First-principles data

PBEsol+DMFT run on TaCo2Al (Fm-3m), V substituting for Ta, 1 in 8 finished: largest local d moment surviving at long times in the paramagnet = 0.540 μ_B, max. instantaneous d moment = 1.852 μ_B
TASK run on ordered Zr₀.₅Ti₀.₅SeTe (P3m1), neutral tellurium vacancy (V_Te) (next to 3 Zr), 24-atom supercell finished: electronic DOS in a window of about ±0.4 eV centered on the Fermi energy = 0.443 states/eV per atom
PET-OMat-S (machine-learned potential) run on CuMgAs (P3m1) finished: softest optical mode frequency at q = 0 (negative if unstable) = 59.80 cm^-1
HSE06+D3 run on LaFAt₂ (R3m), two-dimensional (2D) nanosheet, 3-layer slab (remark: doubtful: the result may have an error that comes from the set-up or the analysis) finished: ionization potential (IP) = 6.33 eV
r2SCAN+rVV10+SOC run on Bi₃Y₄ (I4̄3d), tin replacing bismuth (Sn_Bi), 1 out of 12 finished: electronic DOS in a window of about ±0.4 eV centered on the Fermi energy = 0.925 states/eV per atom
DFT-r2SCAN run on Al₂In (P3̄m1), (112̄0) surface plane, 4.5 Å thick film finished: specific surface energy = 0.63 J m⁻²
r2SCAN+rVV10 run on Sc₂Y₂La₂O₉ (Cm), neutral oxygen vacancy (V_O) (site 6 of 9), 30-atom supercell, elemental reference states finished: energy of formation = 6.59 eV
DFT-r2SCAN run on alpha-quartz GeO2 (P3121) finished: cell volume per atom = 13.6 Å³/atom; vs lab value: volume 13.54 Å³/atom (298 K, diffraction)